Calculated properties

## rhombohedral RuCo2NiSi8 (R3m)
PET-OMat-S (machine-learned potential) results
isotropic shear modulus μ (Hill approximation): 46.64 GPa
Young's modulus E in the Hill approximation: 126.7 GPa
C11: 204.9 GPa
C12: 111.5 GPa
C13: 122.9 GPa
C33: 225.5 GPa

## SrCaTi2O6 (Cmcm)
rigid-ion Morse (force field) results
cell volume per atom: 11.7 Å³/atom

## trigonal YLuO3 (P3m1)
revTPSS results
cell volume per atom: 13.0 Å³/atom

## tetragonal Hf2CoCu (P4/mmm)
PBEsol results
cell volume per atom: 15.6 Å³/atom

## monoclinic Y2GeSnO7 (Cm)
HSE06@PBE results
theoretical band gap: 5.01 eV

## ZrGe2SiO8 (Cmmm)
r²SCAN results
cell volume per atom: 9.8 Å³/atom

## cubic Y3Au3Sb4 (I-43d), -1.2% biaxial strain in the (001) plane
r²SCAN results
cell volume per atom: 24.0 Å³/atom
measured: unstrained Y3Au3Sb4 (I-43d): volume = 23.66 Å³/atom (diffraction)

## hexagonal dilithium disulfide (LiS) (P63/mmc)
HSE06 results
theoretical minimum vertical band gap: 2.195 eV

## trigonal ScCu2GaO4 (P-3m1)
PBEsol results
K_0: 154 GPa

## orthorhombic Ru3Pt (Imm2)
PET-MAD-S 1.6 (machine-learned potential) results
cell volume per atom: 13.9 Å³/atom

## rhombohedral TiCrCN (R3m)
r²SCAN results
remark: not the ground state
formation energy from the elements: -0.94 eV atom⁻¹

## rhombohedral Co3Au3Sn2 (R3m)
PET-OMat-S (machine-learned potential) results
cell volume per atom: 17.7 Å³/atom

## trigonal ordered SnS1.5Se0.25Te0.25 (P3m1)
r2SCAN+rVV10 results
theoretical band gap: 0.00 eV

## In2Ga3Sc3N8 (Pm)
PBEsol results
directionally averaged hole effective mass (harmonic mean): 0.811 m₀

## tetragonal copper(I) gallium oxide (CuGaO2) (P4mm)
rev-vdW-DF2 results
cell volume per atom: 12.5 Å³/atom
measured: CuGaO2 (R-3m): volume = 11.32 Å³/atom (diffraction)

## orthorhombic Zr3N2O3 (Cmc21)
WC results
cell volume per atom: 14.3 Å³/atom

## ScSi2NbTe8 (Cm)
PBEsol results
unit cell dimension a: 15.79 Å
b: 3.812 Å
length of lattice vector c: 10.71 Å
density: 6.261 g/cm^3
mean nearest-neighbour (NN) spacing: 2.676 Å
conventional unit-cell parameter β: 90.22 deg

## rutile titanium(IV) oxide (P42/mnm), +3% shear strain between [100] and [001]
LDA results
strain-induced change in total energy: 3.515 meV/atom
shear stress: 3.714 GPa

## trigonal CdMnTe2 (P3m1), at 1.5 GPa
PBEsol results
max. atomic spin moment m_s: 4.134 Bohr magnetons

## rhombohedral ordered Mg1.5Cd0.5Sn0.5Si0.5O4 (R3m)
PBEsol results
unit cell dimension a: 6.063 Å
length of lattice vector c: 14.62 Å
density: 4.927 g/cm^3
mean nearest-neighbour (NN) spacing: 1.890 Å

## NbP (P-6m2), -1.5% biaxial strain in the (0001) plane
PBE results
density of states within about 0.2 eV of the Fermi energy: 0.223 states/eV per atom
mean carrier speed at the Fermi energy: 3.054 10⁵ m/s
strain-induced change in total energy: 6.371 meV/atom
avg. in-plane stress (+ = tension): -4.176 GPa

## trigonal W2MoCrN4 (P-3m1), -1% uniaxial strain along [0001]
SevenNet-0 (machine-learned potential) results
strain-induced change in total energy: 1.823 meV/atom
applied uniaxial stress (σ > 0 for tension): -5.754 GPa

## tetragonal BaBiS2Br (I4mm)
PBEsol results
cell volume per atom: 31.4 Å³/atom

## orthorhombic VFeS2F2 (Pmm2)
LDA+U results
magnetic moment: 1.06 μ_B/atom

## hexagonal TiSSe (P-6m2)
PBE results
remark: doubtful
density of states within about 0.2 eV of the Fermi energy: 0.358 states/eV per atom

## tetragonal AsGa2Al5N8 (P-42m)
vdW-DF results
remark: doubtful: the gap is so narrow that the bands may be inverted
directionally averaged hole effective mass (harmonic mean): 1.175 m₀

## GaNbO4 (Cmmm)
MACE-MPA-0 (machine-learned potential) results
K_0: 174 GPa

## orthorhombic Rb2MnSnO3 (Pnma)
r²SCAN results
max. atomic spin moment m_s: 4.340 Bohr magnetons

## tetragonal ordered Zr0.5Hf0.5O2 (P-4m2), +2% biaxial strain in the (001) plane, other dimensions held
PBE results
min. optical phonon freq. at Γ (imag. as negative): -56.22 cm^-1

## BaHgGeSe4 (Ama2)
r²SCAN results
unit cell dimension a: 11.39 Å
b: 11.16 Å
length of lattice vector c: 6.770 Å
density: 5.609 g/cm^3
mean nearest-neighbour (NN) spacing: 2.533 Å
shortest Se nearest-neighbour distance: 2.330 Å
measured: a = 11.255, b = 11.033, c = 6.685 Å (153 K, X-ray diffraction, on the paper's own axes), density = 5.812 g/cm³ (orthorhombic, 153 K, X-ray density)

## tetragonal FeCo2Ni (P4/mmm)
PBE results
magnetic moment: 1.60 μ_B/atom

## pre-perovskite lead(II) titanate (I4/m)
r²SCAN results
CBM effective mass: 1.07 m₀